Calculated properties

DFT-r2SCAN predicts that tetragonal IrRh in I41/amd has a DOS at the Fermi level (SOC included) of 0.99 per eV per atom and a cohesion energy calculated with SO coupling of 5.86 eV per atom. DFT-r2SCAN gives PbVO2(PO4) in P21/c an average electron effective mass of 32.00 m₀. r²SCAN+rVV10 shifted to the HSE06 gap predicts that triclinic C28H36O2S4Si2 in P-1 has a calculated onset energy in excess of the band gap E_g of 0.00 eV, an absorption threshold for vertical transitions at α = 10 μm⁻¹ of 0.68 eV, a coefficient of direct absorption for 589 nm light of 2.5 per μm and a photovoltaic efficiency limit of a 0.5 μm film from direct optical transitions of 21.7 %. r²SCAN+rVV10 predicts that orthorhombic AsLaSe in Cmce has a reflection dip wavelength λ_dip of 420 nm and a reflectivity at the dip wavelength of 33 %. DFT-r2SCAN predicts that orthorhombic Au2Ga in Cmc21 has a volume of 17.2 A^3/atom. Experiment gives it a volume of 16.81 Å³/atom (diffraction). r²SCAN+rVV10 predicts that hexagonal BaPtTe in P-6m2 has a modulus of elasticity in shear of 30.2 GPa, a Young modulus of 78.6 GPa, a Poisson's ratio (μ) of 0.30, a crystal density of 8.89 g/cc, a bulk modulus of elasticity of 62.7 GPa and an A^U of 0.37. r²SCAN+U+rVV10 predicts that jokokuite (MnSO4·5H2O) has an elastic stiffness constant C44 of 12.8 GPa, an elastic stiffness constant C55 of 19.7 GPa, an elastic stiffness constant C66 of 17.4 GPa, an elastic stiffness constant C14 of 0.1 GPa, an elastic stiffness constant C15 of -0.1 GPa and an elastic stiffness constant C16 of 2.2 GPa. DFT-r2SCAN predicts that trigonal HfN2Zr3 in P-3m1 has a net spin moment μ_S from a spin-orbit calculation of 0.71 μB per formula unit. DFT-HSE06 gives monoclinic S6Sc3Y in P21/m a calculated smallest direct gap of 1.56 eV and a calculated E_gap with SO coupling of 1.56 eV. DFT-HSE06 predicts that orthorhombic Br2Cs3KO in Immm has a calculated smallest direct gap of 1.83 eV and a calculated E_gap with SO coupling of 1.83 eV. DFT-r2SCAN predicts that hexagonal RhSmSn in P-62m has a worst-axis ρ_0λ of 24.4 ×10⁻¹⁶ Ω m². DFT-r2SCAN predicts that TaW3 in Cmcm has an ε_2^inter(3 eV) of 19 and an ε_2^inter(5 eV) of 19.